Nb1 S7 Se1 W3 in P3m1, No. 156, +0.75% biaxial strain in the (0001) plane | rev-vdW-DF2 | density of electronic states g(E) within roughly 0.4 eV on either side of the Fermi level: 0.214 states/eV per atom | strain energy per atom: 1.478 meV atom⁻¹ | avg. in-plane stress (+ = tension): 1.916 GPa
ST12 germanium | DFT (PBEsol) | Voigt–Reuss–Hill shear modulus: 47.24 GPa | VRH Young's modulus: 112.3 GPa | C11: 157.2 GPa | C12: 20.07 GPa | C13: 29.33 GPa; vs expt.: Ge (Fd-3m): shear modulus = 54.8 GPa, Young's modulus = 141 GPa (single crystal)
Br6 Hf1 Hg3 Se2 in P21/c, No. 14 | DFT (PBEsol) | me*: 0.40 m₀
Fe3Co3Pt2 in Fmmm | PBEsol+DMFT | calculated band gap Eg: 0.00 eV
Co4PtNi4 in I4/mmm, +2.4% uniaxial strain along [100], other dimensions held | r2SCAN meta-GGA | average nearest-neighbor distance: 2.443 Å | d_min(Ni–first shell): 2.447 Å | distance from Ni to its farthest first-shell neighbor: 2.662 Å
Br4 Cl2 La1 Lu1 in C2, No. 5 | SevenNet-l3i5+D3(BJ) (machine-learned potential) | cell volume per atom: 34.4 Å3/atom
Pt5 Sc1 in P6/mmm, No. 191 | PET-OMat-S (machine-learned potential) | C44: 66.24 GPa | Voigt-Reuss-Hill Poisson ratio ν_VRH: 0.337 | vL (polycrystal): 4.202 km s⁻¹ | speed of sound (shear waves, polycrystal): 2.084 km s⁻¹ | elastic-constant Debye temperature TD: 266.2 K
B2 TiIr, at 12 GPa | r2SCAN meta-GGA | a: 3.059 Å | volumetric mass density: 13.92 g/cm^3 | average nearest-neighbor distance: 2.649 Å | d_min(Ir–first shell): 2.649 Å | distance from Ir to its farthest first-shell neighbor: 2.649 Å | relative change in volume ΔV/V0: -4.540 %
Ag1 In1 Mg1 S1 Se2 in P1, No. 1, P1 order with 56% unlike pairs | DFT (PBEsol) | formation enthalpy: -0.67 eV per atom
Ca1 Cd1 O7 V2 in C2, No. 5 | HSE06 hybrid DFT | bulk elastic modulus: 85 GPa
Bi1 K2 Se6 Ta1 in R3, No. 146 | DFT (PBEsol) (remark: doubtful: the cells may differ in a second way, such as a distortion that only some of them made, so their differences needn't come from the stated change) | volumetric mass density: 5.441 g/cm^3 | average nearest-neighbor distance: 2.723 Å | a: 7.442 Å | c-axis length: 17.98 Å | average nearest-neighbor distance at the 6-coordinate K site: 3.398 Å
CaO4 in P2/m | r²SCAN+rVV10 | formation enthalpy: -1.11 eV per atom
Pb3 Sn2 Te6 Zn1 in C2/m, No. 12 | MACE-MPA-0 (machine-learned potential) (remark: without LO-TO splitting) | top zone-centre optical mode: 134 cm^-1
Mg1 O3 Zn2 in I-4m2, No. 119, +2% biaxial strain in the (110) plane | DFT-LDA | strain energy per atom: 2.681 meV atom⁻¹ | avg. in-plane stress (+ = tension): 1.811 GPa
Cd1 Mn1 S1 Se1 in Pmm2, No. 25 | PBE0 | largest single-site spin moment (m_max): 4.503 μB
Cu2 Ge1 S2 Te2 Zn1 in C2, No. 5, +2.4% biaxial strain in the (001) plane | HSE06 hybrid DFT | calculated minimum direct band gap: 1.017 eV | strain energy per atom: 7.730 meV atom⁻¹ | avg. in-plane stress (+ = tension): 2.200 GPa
dhcp aluminum in P63/mmc, No. 194 | DFT-LDA | cell volume per atom: 15.9 Å3/atom; vs expt.: Al (Fm-3m): volume = 16.41 Å³/atom (diffraction)
C3 Hf1 N1 Ta4 in Cm, No. 8, +1% uniaxial strain along [100] | r2SCAN meta-GGA | density of electronic states g(E) within roughly 0.2 eV on either side of the Fermi level: 0.415 states/eV per atom | strain energy per atom: 1.381 meV atom⁻¹ | tension-positive uniaxial stress: 3.597 GPa
C1 Fe6 Si2 in P-62m, No. 189, spins ferromagnetic | DFT (PBEsol) | density of electronic states g(E) within roughly 0.2 eV on either side of the Fermi level: 0.889 states/eV per atom | spin polarisation in the vicinity of the Fermi level: -54.91 % | largest single-site spin moment (m_max): 2.069 μB
Ag1 In2 Ni2 Pd3 in R3m, No. 160 | HSE06 hybrid DFT | calculated band gap Eg: 0.00 eV
S1 Se1 Ti1 in I212121, No. 24, +1% uniaxial strain along [010] | DFT (PBEsol) (remark: without LO-TO splitting) | top zone-centre optical mode: 420 cm^-1
Al4 As1 B1 N4 in R3m, No. 160 | vdW-DF3-opt2 | density of electronic states g(E) within roughly 0.2 eV on either side of the Fermi level: 0.106 states/eV per atom
Cr1 Ta11 in Cmmm, No. 65, at 12 GPa | r2SCAN meta-GGA | density of electronic states g(E) within roughly 0.4 eV on either side of the Fermi level: 1.134 states/eV per atom
TiNiSi-type TiPtGe, +3% shear strain between [001] and [100] | DFT (PBEsol) (remark: doubtful: the average over energy may be far from the value at the Fermi level itself, and can even change the other way) | density of electronic states g(E) within roughly 0.4 eV on either side of the Fermi level: 0.466 states/eV per atom